Simulation summary

At the vdW-DF2 level, ordered WSe0.5Te1.5 [#11] shows an atomic volume of 28.7 Å3/atom. According to LDA, Fe2 Mg1 Sc3 [#123] has a DOS within ~0.2 eV of EF of 1.042 states/eV per atom. According to PBEsol, Ta3WMo2 [Cmmm] has a bulk modulus of 249 GPa. At the r²SCAN level, Cs2ZrO3 [Cmcm] shows a length of lattice vector a of 11.35 Å, a b-axis length of 7.728 Å and a cell parameter along the c axis of 5.953 Å. According to r²SCAN, an Au3 In3 Sn1(10-11) slab [#148] (13.1 Å film) (remark: doubtful) has a DOS within ~0.2 eV of EF of 0.371 states/eV per atom. According to PET-OMat-S (machine-learned potential), a neutral Al vacancy in MnAu4Al2 [I4/mmm] (28-atom cell, from the pure elements) has an E_f of 1.37 eV. According to LAK, delafossite copper scandium oxide [#166] has a calculated bandgap of 2.61 eV. Measurements on it find an optical gap of 3.88 eV (3-layer polytype, powder, UV-vis absorption spectra). According to PBEsol, a Rh5 V1(010) slab [#65] (22.5 Å film) has a work function φ of 4.86 eV. According to SOGGA, the neutral H_i defect in Sb2 Sn1 Zr5 [#15] (32-atom cell, from the pure elements) (remark: doubtful: it includes the strain energy of another functional's geometry) has an E_f of -0.29 eV. At the r²SCAN level, the (001) surface of Cr3Co [Cmcm] (8.0 Å film) (remark: doubtful) shows a DOS within ~0.2 eV of EF of 0.898 states/eV per atom, a spin polarization near the Fermi level of 41.31 % and a maximum atom-resolved spin moment of 2.775 μ_B. At the HSE06 level, Hf3 Mg1 N1 [#63] (remark: doubtful: it includes the strain energy of another functional's geometry) shows a ΔEf of -0.70 eV atom⁻¹. At the r²SCAN level, the (110) surface of RhCu4Al5 [P4/m] (9.3 Å film) shows a specific surface energy of 1.66 J/m^2. At the PBEsol level, the Nb_Ti defect in Mg1 O5 Ti1 Zr1 [#36] (1 in 6) shows a calculated largest gap near EF of 3.351 eV and a calculated energy separation between the highest filled and lowest empty states of 0.000 eV. At the r²SCAN level, Ca3 Mg3 Ni4 O12 [#65] shows a calculated bandgap of 0.00 eV. According to HSE06, the neutral Ga_Al defect (site 1 of 2) in Al2 As6 Ga1 In3 [#8] (36-atom cell, from the pure elements) (remark: doubtful: it includes the strain energy of another functional's geometry) has an E_f of 0.35 eV. According to MACE-MPA-0 (machine-learned potential), the neutral V_Ti defect (15-fold site) in Ge1 N1 Ti3 [#63] (30-atom cell, from the pure elements) has an E_f of 2.86 eV. According to PBEsol, As substituting for Sb (4-fold site) in La2Ni4GeSb3 [P-4m2] (1 in 12) has a DOS within ~0.4 eV of EF of 0.533 states/eV per atom. At the r²SCAN level, the neutral V_Ni defect (site 2 of 2) in Ga1 Ni6 Ta1 [#187] (24-atom cell) shows a DOS within ~0.4 eV of EF of 0.603 states/eV per atom. According to vdW-DF-cx, Al2 Ru1 Sc3 [#123] has a DOS within ~0.4 eV of EF of 0.405 states/eV per atom. According to PBEsol, the (010) surface of IrB [Pnma] (7.7 Å film) has a work function φ of 5.09 eV. At the r²SCAN+D3(BJ) level, the neutral Se_i defect in Sb2 Se1 [#164] (36-atom cell, Se-rich) shows an E_f of 1.47 eV. According to r²SCAN+rVV10, the Ag_Mg defect in Au1 Mg1 Sc2 [#123] (1 in 8) has a DOS within ~0.4 eV of EF of 0.597 states/eV per atom. According to PET-OMat-S (machine-learned potential), the Te_Ir defect in Ba2 Ir1 O4 [#139] (1 in 5) has an energy of substitution of -1.30 eV. At the SevenNet-0 (machine-learned potential) level, LaY3Hf4O14 [R-3m] shows a ΔEf of -3.60 eV atom⁻¹. According to SevenNet-l3i5 (machine-learned potential), a Cu2 Ge1 Hg1 Se2 Te2(110) slab [#42] (8.9 Å film) has a specific surface energy of 0.35 J/m^2. At the PBEsol level, the (110) surface of Zr5Se4 [I4/m] (21.9 Å film) shows a calculated bandgap of 0.00 eV. According to rev-vdW-DF2, the P_N defect (site 5 of 7) in Hf3 N7 Ti1 Zr3 [#107] (14.3% P) has a DOS within ~0.4 eV of EF of 0.364 states/eV per atom. At the r²SCAN level, Ag1 Cu5 Sr6 Zn6 [#174] shows a D_calc of 5.460 g/cc, a nearest-neighbor distance averaged over all atoms of 2.857 Å, a length of lattice vector a of 7.618 Å, a cell parameter along the c axis of 8.130 Å, a mean Ag–neighbor distance (9 nearest neighbors) of 3.106 Å and a mean Cu–neighbor distance (9 nearest neighbors) of 2.954 Å. According to HSE06, a Cd1 Mg2 Se5 Zn2(100) slab [#44] (6.2 Å film) has a specific surface energy of 0.42 J/m^2. At the OFR2 level, Mo1 O8 W1 Zr1 [#8] (remark: doubtful: it relaxed to a cell whose proportions differ from the given one's by over 8%) shows an atomic volume of 14.7 Å3/atom. According to r²SCAN, C1 Cu8 Se15 Sn4 Zn4 [#8] has a length of lattice vector a of 24.18 Å, a b-axis length of 7.890 Å and a cell parameter along the c axis of 7.926 Å. At the PBEsol level, Al3 Ga1 Ge2 O10 [#8] shows a me* of 0.37 m₀.